First-principles data

According to DFT (PBE), RuPd2Ni3Si3 [Amm2] has an electronic DOS in a window of about ±0.2 eV centered on the Fermi energy of 0.466 states/eV per atom. At the DFT (PBE) level, Pb6SnS7 [R-3m, rhombohedral] (1.5 GPa) (remark: doubtful: the gap is so narrow that the bands may be inverted) shows a mh* (harmonic average over directions) of 0.107 m₀. According to MACE-MPA-0+D3(BJ) (machine-learned potential), CdZn2Al2O6 [R3m, rhombohedral] has a K0 of 158 GPa. At the PBEsol+D3 level, In4Se3S [P3m1] shows a cell volume per atom of 27.5 Å³/atom. According to DFT (PBEsol), TiCu [P-6m2, hexagonal] ((0001)-plane biaxial strain: -2.4%, cell clamped out of plane) (remark: without LO-TO splitting) has a maximum zone-center phonon frequency (no LO-TO splitting) of 270 1/cm. According to PET-OMat-S (machine-learned potential), Ni3Ga4 [C2/m, monoclinic] (remark: without LO-TO splitting) has a maximum zone-center phonon frequency (no LO-TO splitting) of 272 1/cm. At the PET-OMat-S (machine-learned potential) level, ZrTi3Si2Ge2 [Pm, monoclinic] (ε_biax = -1% in the (001) plane) shows a strain energy of 2.394 meV per atom and an average in-plane stress (σxx + σyy)/2 (tensile > 0) of -2.349 GPa. According to MACE-MPA-0 (machine-learned potential), LaGeSi [I-4m2, tetragonal] has a ΔHf of -0.66 eV/atom. At the DFT (PBEsol) level, HfZr3O8 [P2] shows a cell volume per atom of 12.2 Å³/atom. According to DFT (PBEsol), GaAl3P3As [R3m, rhombohedral] (+3% strain along the [0001] axis, no transverse cell relaxation) has a calculated minimum direct band gap of 1.566 eV. At the PBE0@PBE level, LuGaPAs [Pmm2, orthorhombic] (ε_biax = +0.8% in the (010) plane) shows a calculated band gap of 1.60 eV. At the DFT (PBE) level, WSO6 [P4mm, tetragonal] shows a lowest Γ-point phonon frequency excluding acoustic modes (imaginary reported as negative) of -159.0 1/cm. At the DFT (PBE) level, Co3RuSi8 [Cmmm, orthorhombic] (remark: doubtful: it includes the strain energy of another functional's geometry) shows a ΔHf of -0.38 eV/atom. At the DFT (PBE) level, Cs4ZrSnI12 [R-3m, rhombohedral] (ε_biax = +1.5% in the (11-20) plane) (remark: doubtful) shows a mh* (harmonic average over directions) of 1.035 m₀. Experiment gives AuMnSb (F-43m) an ordered moment of 4.2 μB (for Mn). According to vdW-DF2, AuMnSb [P4/nmm, tetragonal] has an electronic DOS in a window of about ±0.2 eV centered on the Fermi energy of 0.490 states/eV per atom, a spin polarization near EF of -9.83 % and a max. atomic spin moment ms of 3.596 Bohr magnetons. At the DFT (PBEsol) level, Co2Ni2SiGe3 [Pm, monoclinic] shows a minimum distance from Ni to its nearest neighbors of 2.282 Å and a d_max from Ni to its first coordination shell of 2.804 Å. According to DFT (PBE), CoNiCu [P3m1] has a cell volume per atom of 11.2 Å³/atom. Measurements on ZrO2 (P42/nmc) find a highest zone-centre phonon of 648 cm⁻¹ (tetragonal, powder, Raman spectroscopy). According to CHGNet 0.3.0 (machine-learned potential), tetragonal zirconia (remark: without LO-TO splitting) has a maximum zone-center phonon frequency (no LO-TO splitting) of 581 1/cm. At the DFT (PBE) level, Cr6Zn6B [Fd-3m, cubic] shows a ΔHf of 0.20 eV/atom. At the DFT (PBE) level, L12 PdCu3 [Pm-3m, cubic] (remark: doubtful) shows an average Fermi velocity of 7.169 10⁵ m/s. At the DFT (LDA) level, Si3GeSn2 [Imm2, orthorhombic] (ε_biax = -2% in the (001) plane) shows a calculated band gap of 0.00 eV. According to rSCAN, Cs3MoF6 [Fm-3m, cubic] (15 GPa) has a max. atomic spin moment ms of 2.572 Bohr magnetons. At the DFT (LDA) level, beta-lithium aluminide [Fd-3m, cubic] shows a cell volume per atom of 15.3 Å³/atom. At the DFT (PBEsol) level, R-niobium pentoxide shows an avg. 1NN shell distance (O site) of 1.969 Å. According to DFT (PBEsol), DyZnTl [P6_3/mmc, hexagonal] has a density ρ of 10.57 g cm⁻³, an average nearest-neighbor distance of 2.883 Å, a lattice parameter a of 4.683 Å, a c-axis lattice parameter of 7.149 Å and a mean distance d_avg of the 12 nearest atoms from the Dy site of 3.241 Å. According to DFT (LDA), γ-germanium nitride [Fd-3m, cubic] has an energy relative to the P63/m phase of 12.47 meV per atom. At the SevenNet-l3i5 (machine-learned potential) level, Fe2Ag4GaSi [R-3m, rhombohedral] (remark: without LO-TO splitting) shows a maximum zone-center phonon frequency (no LO-TO splitting) of 184 1/cm. According to DFT (r2SCAN), Ba3HfZr2O9 [Cmmm, orthorhombic] (remark: doubtful: it includes the strain energy of another functional's geometry) has a ΔHf of -3.66 eV/atom. At the DFT (PBE) level, SnGe2Si3N8 [Pm, monoclinic] (+1% [001] uniaxial strain) shows a strain energy of 0.838 meV per atom and a uniaxial stress (tension positive) of 2.235 GPa. At the rigid-ion Morse (force field) level, BaFe2SnO6 [P4/mmm, tetragonal] shows a lowest Γ-point phonon frequency excluding acoustic modes (imaginary reported as negative) of -163.3 1/cm. According to DFT (r2SCAN), HfCoNiSi2 [Cmme] has an electronic DOS in a window of about ±0.2 eV centered on the Fermi energy of 0.525 states/eV per atom. According to HSE06@PBE, an atomically thin sheet of Sb2Te2Se has an ionization energy of 5.19 eV.